DFT results

With WC, we obtain for the (001) surface of Cu2Sb [P4/nmm] (6.2 Å film) (remark: doubtful) a density of states N(E) averaged over approximately EF ± 0.2 eV of 0.352 states/eV per atom.
With rVV10, we obtain for the Cr1 Mo2(110) surface [I4/mmm, tetragonal] (slab thickness = 6.5 Å) (remark: doubtful) a density of states N(E) averaged over approximately EF ± 0.2 eV of 1.103 states/eV per atom.
Calculations on the (11-20) surface of TaMoCN [P-6m2] (10.8 Å film) with PBEsol yield a density of states N(E) averaged over approximately EF ± 0.2 eV of 0.460 states/eV per atom.
Calculations on the Ag1 Al5(001) surface [P2/m, monoclinic] (slab thickness = 6.9 Å) with PBE+D3(BJ) yield a density of states N(E) averaged over approximately EF ± 0.2 eV of 0.501 states/eV per atom.
Calculations on a 2D form of Se4 Sn1 Ti1 [C2/m, monoclinic] (1-layer) with PBE+D3(BJ) yield a density of states N(E) averaged over approximately EF ± 0.2 eV of 0.207 states/eV per atom.
Experiment gives B1 Fe1 (Pnma) an ordered moment of 1.1 μB (for Fe, 4 K, magnetisation). With PBE, we obtain for B1 Fe1 [Cmcm, orthorhombic] a density of states N(E) averaged over approximately EF ± 0.2 eV of 0.781 states/eV per atom, an average band velocity magnitude at EF of 2.606 10⁵ m/s, a spin polarization near the Fermi level of -50.98 % and a largest on-site spin moment of 1.234 μ_B.
With WC, we obtain for the Ge1 Pt2 Si1(100) surface [Pmn2₁, orthorhombic] (slab thickness = 7.3 Å) a density of states N(E) averaged over approximately EF ± 0.2 eV of 0.425 states/eV per atom.
Calculations on a sheet of Fe2AsI [P4mm] (4 layers) with PBE+D3(BJ) yield a density of states N(E) averaged over approximately EF ± 0.2 eV of 0.580 states/eV per atom, a spin polarization near the Fermi level of -1.30 % and a largest on-site spin moment of 2.415 μ_B.
Calculations on the (101̄0) face of merenskyite (PdTe₂) (slab thickness = 10.5 Å) with r2SCAN+rVV10 (remark: doubtful) yield a density of states N(E) averaged over approximately EF ± 0.2 eV of 0.257 states/eV per atom.
With PBEsol, we obtain for the Rh1 Ru3(010) surface [Pmmn, orthorhombic] (slab thickness = 4.3 Å) a density of states N(E) averaged over approximately EF ± 0.2 eV of 1.726 states/eV per atom.
With PBEsol, we obtain for the cubic TaC(110) surface (slab thickness = 14.3 Å) a density of states N(E) averaged over approximately EF ± 0.2 eV of 0.376 states/eV per atom.
Calculations on the Cr3 Ge1 N1(100) surface [P4̄2₁m, tetragonal] (slab thickness = 10.6 Å) with LDA (remark: doubtful: the average over energy may be far from the value at the Fermi level itself, and can even change the other way) yield a density of states N(E) averaged over approximately EF ± 0.2 eV of 0.995 states/eV per atom.
Calculations on the Cu2 Sb2 Sr1(100) surface [P4/nmm, tetragonal] (slab thickness = 9.2 Å) with PBE yield a density of states N(E) averaged over approximately EF ± 0.2 eV of 0.407 states/eV per atom.
Calculations on B1 Co1 [Pnma, orthorhombic] with LDA (remark: doubtful) yield a density of states N(E) averaged over approximately EF ± 0.2 eV of 0.166 states/eV per atom.
Calculations on the (100) surface of TaVN [P4/nmm] (7.7 Å film) with PBE yield a density of states N(E) averaged over approximately EF ± 0.2 eV of 0.795 states/eV per atom.
Calculations on the (100) surface of TiPdSi2 [Pmn21] (7.8 Å film) with WC yield a density of states N(E) averaged over approximately EF ± 0.2 eV of 0.464 states/eV per atom.
With PBEsol+D3(BJ)-ATM, we obtain for a 2D form of 1T-TiTe₂ (2-layer slab) a density of states N(E) averaged over approximately EF ± 0.2 eV of 0.477 states/eV per atom.
With PBEsol, we obtain for a 2D form of 2H-TaS₂ [P6₃/mmc, hexagonal] (2-layer slab) a density of states N(E) averaged over approximately EF ± 0.2 eV of 0.736 states/eV per atom.
With vdW-DF-cx, we obtain for the C1 Ti1(101̄0) surface [P6₃/mmc, hexagonal] (slab thickness = 6.2 Å) a density of states N(E) averaged over approximately EF ± 0.2 eV of 0.160 states/eV per atom.
With PBE, we obtain for Ge3 Pd5 Pt1 [Amm2, orthorhombic] a density of states N(E) averaged over approximately EF ± 0.2 eV of 0.236 states/eV per atom.
Calculations on a 2D form of S4 Sn1 V1 [P2/m, monoclinic] (2-layer slab) with vdW-DF-cx yield a density of states N(E) averaged over approximately EF ± 0.2 eV of 0.384 states/eV per atom, a spin polarization near the Fermi level of 56.98 % and a largest on-site spin moment of 0.748 μ_B.
With PBE, we obtain for Al2 Cu1 Ti3 [P2/m, monoclinic] a density of states N(E) averaged over approximately EF ± 0.2 eV of 1.018 states/eV per atom, a spin polarization near the Fermi level of -8.42 % and a largest on-site spin moment of 0.299 μ_B.
With revPBE, we obtain for the Cu(001) surface [Fm3̄m, cubic] (slab thickness = 7.1 Å) a density of states N(E) averaged over approximately EF ± 0.2 eV of 0.315 states/eV per atom.
With PBE+D3(BJ), we obtain for Hf1 Pt1 S2 Te2 [Pm, monoclinic] a density of states N(E) averaged over approximately EF ± 0.2 eV of 0.189 states/eV per atom.
Calculations on the N2 Nb1 Ti1(112̄0) surface [P6̄m2, hexagonal] (slab thickness = 7.4 Å) with PW91 yield a density of states N(E) averaged over approximately EF ± 0.2 eV of 0.754 states/eV per atom.
With LDA, we obtain for the Au1 Ni1 Sn1(001) surface [I4/mmm, tetragonal] (slab thickness = 12.5 Å) a density of states N(E) averaged over approximately EF ± 0.2 eV of 0.704 states/eV per atom.
With r²SCAN, we obtain for the (10-10) surface of GaSe [P63/mmc] (16.3 Å film) a density of states N(E) averaged over approximately EF ± 0.2 eV of 0.275 states/eV per atom.
With PBEsol, we obtain for the Ta2 V1(001) surface [Fmmm, orthorhombic] (slab thickness = 13.3 Å) a density of states N(E) averaged over approximately EF ± 0.2 eV of 1.329 states/eV per atom.
With LDA, we obtain for oP10-FeB₄ a density of states N(E) averaged over approximately EF ± 0.2 eV of 0.338 states/eV per atom.
With LDA, we obtain for the (010) surface of η2-AlCu [C2/m] (8.0 Å film) a density of states N(E) averaged over approximately EF ± 0.2 eV of 0.330 states/eV per atom.
Calculations on Cu1 W1 [P4/mmm, tetragonal] with PW91 yield a density of states N(E) averaged over approximately EF ± 0.2 eV of 0.799 states/eV per atom and an average band velocity magnitude at EF of 4.857 10⁵ m/s.
With PBE, we obtain for a 2D form of Mn3 O8 V1 [R3̄m, rhombohedral] (1-layer) a density of states N(E) averaged over approximately EF ± 0.2 eV of 0.282 states/eV per atom, a spin polarization near the Fermi level of 65.59 % and a largest on-site spin moment of 2.841 μ_B.